Calculated properties

crystal  symmetry  system  theory  remark  mean atomic volume [A^3/atom]  lab value
potassium tellurate  I4/mmm  -  DFT (r2SCAN)  -  14.8  K2TeO4 (Pnma): volume = 18.52 Å³/atom (diffraction)
Ta6CrOsRu4  Immm  at 1.5 GPa  hybrid DFT (HSE06)  -  15.3  -
PbHgZnTe3  I4mm  at 1 GPa  DFT (r2SCAN)  -  28.5  -
TiAu4  I4/m  -  PET-MAD-S 1.6 (machine-learned potential)  -  17.0  -
RhCoAl2  P4/mmm  P4/mmm order with 67% unlike pairs  DFT-PBEsol  -  12.3  -
In2Al4As5Sb  P3m1  -  DFT-PBEsol  -  25.6  -
IrSeBr  Pmmn  -  r2SCAN+rVV10  -  23.4  -
ZrTiPd2Si4  Pm  +0.75% biaxial strain in the (001) plane  DFT (r2SCAN)  -  15.7  -
Sr4Ru2CoNiSi4  Fmm2  -  MACE-MPA-0 (machine-learned potential)  -  24.0  -
Ti6Al3C2N  P6322  -0.75% biaxial strain in the (0001) plane  DFT-PBEsol  -  13.2  -
Hf5Zr3Pt2Cu2  Cm  at 1.5 GPa  PET-MAD-S 1.6 (machine-learned potential)  -  19.0  -
Hf2CN  P4/mmm  -  DFT (r2SCAN)  -  11.9  -
CF4  C2/c  at 8 GPa  r2SCAN+D3(BJ)  -  9.2  -
V5RhIn2  P-4m2  -  DFT (LDA)  -  14.3  -
Mg2CuAlS4  I-42m  -  hybrid DFT (HSE06)  -  20.5  -
Hf2SnSSe5  P3m1  -1% biaxial strain in the (0001) plane  PET-OMAD-S+D3(BJ) (machine-learned potential)  -  22.4  -
MgHg4Zn2S7  Imm2  -  SevenNet-l3i5+D3(BJ) (machine-learned potential)  -  23.5  -
GeH2ClI  Pna2_1  at 4 GPa  r2SCAN+D3(BJ)  -  18.7  -
CaPbTe2  P4/mmm  -  hybrid DFT (HSE06)  -  33.7  -
Sr5O4Se  C2/m  -  DFT (r2SCAN)  -  20.4  -
SrMnPb  P4/nmm  -  DFT-PBEsol  not the ground state  27.8  -
BaCaNi2Si2  P4mm  -  DFT (r2SCAN)  -  23.4  -
C8H6Te2  P2_1/c  -  r2SCAN+D3(BJ)  -  13.4  -
IrCo2PdGa4  R-3m  -  DFT-PBEsol  -  12.9  -
HfTi3O8  C2/m  -  DFT (r2SCAN)  -  10.9  -
Li2PbGeSe4  I-42m  -  AM05  -  23.5  -
Pb2TiO4  I4/mmm  at 3 GPa  DFT (r2SCAN)  -  13.8  -
IGZO  R3m  +1.5% biaxial strain in the (11-20) plane  DFT-PBEsol  -  11.9  -
Mg2AgF5  Cmcm  -1% biaxial strain in the (001) plane  HISS+SOC  -  12.4  -
InTaNi2  P4/mmm  -  mBEEF  -  14.8  -
MgIn2HfN4  P2/m  -  PET-MAD-S 1.6 (machine-learned potential)  -  11.8  -
Mg4Sn3S7  Imm2  -  hybrid DFT (HSE06)  -  20.9  -